First-principles data

Calculations on monoclinic BiCo$_{2}$In$_{2}$Ni$_{2}$Sb [Pm] (1/1 superlattice) with PET-OMat-S (machine-learned potential) yield a bulk modulus K of 102 GPa.
With PBEsol, we obtain for hexagonal B$_{2}$V a volume of 7.7 A^3/atom. In experiments on it, the volume is 7.93 Å³/atom (295 K, diffraction).
Calculations on Mo with r2SCAN yield a crystallographic density D$_{x}$ of 10.19 g cm⁻³, a nearest-neighbor distance averaged over all atoms of 2.729 Å, a unit-cell parameter a of 3.151 Å and a mean bond length at the Mo site for 8-fold coordination of 2.729 Å. Measurements on it find a density of 10.2 g/cm³ (bcc, 298 K) and a = 3.147 Å (bcc, powder, 298 K, filings annealed 1000 C for 3 h).
Calculations on tetragonal CMgZn [P4/nmm] (1/1 superlattice) with r2SCAN yield an energy at which optical absorption first reaches 10 per micrometre of 2.692 eV, a reflectance at 589 nm of 29.22 %, a refractive index at 589 nm of 3.335, an optical constant k at λ = 589 nm of 0.232, a refractive index at 193 nm of 2.367 and an optical constant k at λ = 193 nm of 2.224.
Calculations on orthorhombic CoHfNiZr [Amm2] with r2SCAN yield a theoretical energy gap of 0.00 eV.
With rMS-RPBEl, we obtain for VAu2 [Immm] a magnetic moment per atom of 0.67 μ_B/atom.
Calculations on monoclinic Mg$_{3}$S$_{2}$Se$_{2}$Zn [Pm] (2/2 superlattice) with r2SCAN yield a theoretical energy gap of 2.92 eV.
With HSE06, we obtain for cubic Ta$_{3}$Te [Pm$\bar{3}$n] an E$_{form}$ of -0.04 eV per atom.